Computed values

[GGA-PBEsol] FeSiO3 [C2/c], FM: calculated band-gap energy = 0.00 eV
[SevenNet-l3i5 (machine-learned potential)] magnesium iridium phosphide (MgIrP2) [R3m]: c11 = 82.38 GPa, c12 = 89.19 GPa, c13 = 78.59 GPa, c33 = 103.3 GPa, c44 = -14.04 GPa
[r2SCAN meta-GGA] ZrGe2S2O4 [P1]: formation energy per atom = -1.78 eV/atom
[PBE+U] GdNi12B6 [R-3m]: formation energy per atom = -0.39 eV/atom
[PET-OMat-S (machine-learned potential)] spinel NiCo2S4, uniaxial [110] strain of +0.8%: V/N = 14.6 Å3/atom
[DFT-LDA] rock salt ScN, (001) plane strained biaxially by +3%, remaining dimensions unchanged (remark: without LO-TO splitting): top zone-centre optical mode = 323 1/cm [measured: ScN (Fm-3m): highest zone-centre phonon = 340.7 cm⁻¹ (film, spectroscopic ellipsometry)]
[PBE+D3(BJ)] WMoS2Se2 [R3m], at 1 GPa: V/N = 18.2 Å3/atom
[PET-OMAD-S (machine-learned potential)] fluorite CdF2 [Fm-3m]: incompressibility = 106 GPa [measured: bulk modulus = 105.4 GPa (fluorite, 295 K, adiabatic, ultrasonic pulse)]
[PBE+D3(BJ)] W4Se7Te [P3m1]: calculated band-gap energy = 0.68 eV
[PBE+U] Ba3NiO4F [I4/mcm]: lattice constant a = 7.261 angstrom, c = 11.77 angstrom
[MS2] Ta6AuAg intermetallic [Pm-3]: DOS near E_F (about ±0.2 eV) = 1.389 states/eV per atom
[PET-MAD-S 1.6+D3(BJ) (machine-learned potential)] β-HgS [F-43m]: Hill shear modulus = 10.47 GPa, Young's modulus E in the Hill approximation = 29.58 GPa, c11 = 63.00 GPa, c12 = 53.27 GPa, c44 = 17.38 GPa, Poisson's ratio (Voigt–Reuss–Hill average) = 0.413 [measured: C11 = 81.3 GPa (β, 300 K), C12 = 62.2 GPa (β, 300 K), C44 = 26.4 GPa (β, 300 K)]